DFT results

cubic ThGe (#225)
functional: DFT-HSE06
computed band gap: 0.00 eV

trigonal potassium tetratitanate (#165)
functional: r²SCAN+rVV10
computed band gap: 3.51 eV
observed: K2Ti4O9 (C2/m): band gap 3.54 eV (optical absorption edge)

monoclinic BaHf6Ta2Sb4S24 (#12)
functional: DFT-r2SCAN
computed band gap: 1.42 eV

monoclinic Li4Ca4Sb3As (#6)
functional: DFT-HSE06
computed band gap: 1.36 eV

monoclinic TlSr5Zn12O18 (#6)
functional: HSEsol
computed band gap: 2.28 eV

orthorhombic HgBeF4 (#31)
functional: DFT-HSE06
computed band gap: 4.27 eV

monoclinic Pr11Bi2V6O28(AsO4)5 (#5)
functional: DFT-HSE06
remark: 4f levels left out
computed band gap: 3.47 eV

TlSr16Bi8Sc6RhO48 (P-1)
functional: r²SCANh
computed band gap: 1.89 eV

hexagonal Sr3GaN3 (#176)
functional: DFT-HSE06
computed band gap: 1.43 eV

triclinic Pd2Sc23Ga7O48 (#1), start: r²SCAN
functional: GW (G0W0 from r²SCAN)
computed band gap: 3.09 eV

KTi6Ru6Al2Bi2 (Amm2)
functional: DFT-r2SCAN
computed band gap: 0.00 eV

orthorhombic Ca3Si2B15 (#65)
functional: DFT-r2SCAN
computed band gap: 0.00 eV

hexagonal Sr3(BO3)P (#194)
functional: r²SCAN+rVV10
computed band gap: 2.54 eV

PbGa2S4 (Fddd)
functional: DFT-HSE06
computed band gap: 3.19 eV
observed: band gap 2.38 eV (orthorhombic)

Ba2MgPt2Zn (P-4m2)
functional: DFT-r2SCAN
computed band gap: 0.00 eV

monoclinic ZnBe2S3 (#9)
functional: DFT-HSE06
computed band gap: 4.52 eV

rhombohedral Sr3P2H4 (#166)
functional: r²SCAN+rVV10
computed band gap: 1.55 eV

cubic red copper oxide (#227)
functional: DFT-HSE06
computed band gap: 2.65 eV
observed: Cu2O (cuprite, Pn-3m): band gap 2.17 eV

LuScPd (I41/amd)
functional: BEEF-vdW
computed band gap: 0.00 eV

orthorhombic Bi2W3O12 (#29)
functional: DFT-HSE06
computed band gap: 3.48 eV

tetragonal ordered Sn0.25Ge0.75O2 (#113)
functional: an optimally tuned hybrid with spin-orbit coupling
computed band gap: 4.08 eV

triclinic Nb2Mo2Co3NiSi4 (#1)
functional: DFT-r2SCAN
computed band gap: 0.00 eV

triclinic Cs6TlPb5Br18 (#2)
functional: r²SCAN+rVV10
computed band gap: 0.21 eV

Pd5Te6 (P-31m)
functional: DFT-r2SCAN
computed band gap: 0.00 eV

Cs(H2S)(SeH) (Cm)
functional: an optimally tuned hybrid with spin-orbit coupling
computed band gap: 5.79 eV

monoclinic Sr5Mg8Hg4PbAs12 (#12)
functional: r²SCAN+rVV10
computed band gap: 1.03 eV

Ac3N2 (R-3m)
functional: r²SCAN+rVV10
computed band gap: 0.00 eV

rhombohedral BaPbAl4O2(BO3)4 (#148)
functional: DFT-HSE06
computed band gap: 5.96 eV

tetragonal Li3Zn4VS8 (#81)
functional: DFT-HSE06
computed band gap: 1.60 eV

Y2MgBe2Si2O10 (P21/c)
functional: DFT-HSE06
computed band gap: 6.75 eV

Ta2VO6 (P42/mnm)
functional: DFT-HSE06
computed band gap: 1.44 eV

rock-salt CoO (Fm-3m)
functional: DFT-r2SCAN
computed band gap: 0.86 eV